Calculated properties

Q: What does PBE+D3(BJ) give for P-AuBr (+1.6% biaxial strain in the (001) plane, other dimensions held)?
A: The strain-induced change in total energy is 1.692 meV/atom and the direction-averaged in-plane stress σ_ip (positive for tension) is 0.631 GPa.

Task: estimate the RPBE result for NiAl2 (space group Immm).
Answer: E_f -0.40 eV atom⁻¹

Task: estimate the r²SCAN result for Ba5Ge3H (space group I4/mcm) (remark: doubtful).
Answer: DOS near E_F (about ±0.4 eV) 0.446 states/eV per atom

Task: estimate the WC result for rock-salt SrS (+3% uniaxial strain along [001], other dimensions held).
Answer: lowest zone-center optical phonon frequency (negative if imaginary) 151.6 cm-1

Task: estimate the GGA-PBE result for Ba2YNbO6 (space group P4/mmm) (remark: doubtful: the gap is so narrow that the bands may be inverted).
Answer: average electron effective mass 0.49 m0

Q: What does DFT-LDA give for ordered In0.5Al0.5As0.5Sb0.5 (space group P3m1) (-3% uniaxial strain along [11-20])?
A: The volume is 27.5 Å³ per atom.

Q: What does PBEsol+D3(BJ) give for MgB2F8 (space group P-3m1)?
A: The average electron effective mass is 0.65 m0.

Q: What does GGA-PBEsol give for ordered Ba0.75Sr0.25Te (space group Pm-3m) (-1% uniaxial strain along [110])?
A: The volume is 40.4 Å³ per atom.

Q: What does DFT-LDA give for ordered In0.5Ga0.5P (space group P3m1)?
A: The computed minimum direct band gap is 0.597 eV.
Experiment gives In0.5Ga0.5P (alloy, F-43m) a band gap of 1.9 eV (295 K).

Task: estimate the DFT-LDA result for HgMg2S2Se (space group P3m1).
Answer: B_0 56 GPa

Q: What does r²SCAN give for ordered Na0.5Li0.5TaO3 (space group Cmmm)?
A: The volume is 11.6 Å³ per atom.

Task: estimate the SevenNet-0 (machine-learned potential) result for ScYAlN3 (space group I4mm).
Answer: lowest zone-center optical phonon frequency (negative if imaginary) -240.1 cm-1

Task: estimate the GGA-PBEsol result for BaSrIrO4 (space group I4mm) (+4.5% shear strain between [100] and [001]).
Answer: DOS near E_F (about ±0.2 eV) 0.531 states/eV per atom, strain-induced change in total energy 4.705 meV/atom and σ_shear 2.327 GPa

Q: What does TPSS give for TiNbAlC (space group P-6m2) (+1% biaxial strain in the (0001) plane)?
A: The volume is 14.4 Å³ per atom.

Task: estimate the r2SCAN+D4 result for Ga3Al2As4Sb (space group R3m).
Answer: volume 23.7 Å³ per atom

Q: What does DFT-LDA give for a sheet of BiSb3S6 (+1.6% biaxial strain in its plane)?
A: The ionisation energy is 6.02 eV.

Task: estimate the HSE06@PBE result for ordered W0.5Mo0.5O3 (space group P21) (-2.25% uniaxial strain along [010], other dimensions held).
Answer: computed minimum direct band gap 3.230 eV

Task: estimate the GGA-PBE result for Cu2MgSiO4 (space group P-3m1) (at 3 GPa).
Answer: a-axis lattice constant 2.921 Å, cell length c 11.62 Å, mass density 4.707 g/cc, ⟨d_NN⟩ 1.848 Å, shortest Si–neighbor distance in the first coordination shell 1.903 Å and largest Si–ligand distance in the first coordination shell 1.903 Å

Q: What does revPBE give for FeCoSi4 (space group Imma)?
A: The DOS near E_F (about ±0.4 eV) is 0.588 states/eV per atom.

Q: What does GGA-PBEsol give for YSc2InN4 (space group I4/mmm) (+1.5% uniaxial strain along [100]) (remark: without LO-TO splitting)?
A: The highest optical phonon frequency at Γ is 546 cm-1.

Task: estimate the PBE0@PBE result for ordered Mg0.25Cd0.5Zn0.25O (space group P3m1).
Answer: computed band gap 2.14 eV

Q: What does AM05 give for HfTi5C3N3 (space group Cm)?
A: The DOS near E_F (about ±0.4 eV) is 0.310 states/eV per atom.

Q: What does GGA-PBE give for cubic LaAlO3 (-0.5% biaxial strain in the (001) plane) (remark: doubtful)?
A: The directional harmonic mean hole mass ⟨1/m_h*⟩⁻¹ is 0.922 m0.

Q: What does HSE06@PBE give for InGaO3 (space group R3c) (on the lattice of BiGaO3)?
A: The computed minimum direct band gap is 2.752 eV.
In experiments on unstrained InGaO3 (β-Ga2O3 type, C2/m), the band gap is 3.3 eV (approximate).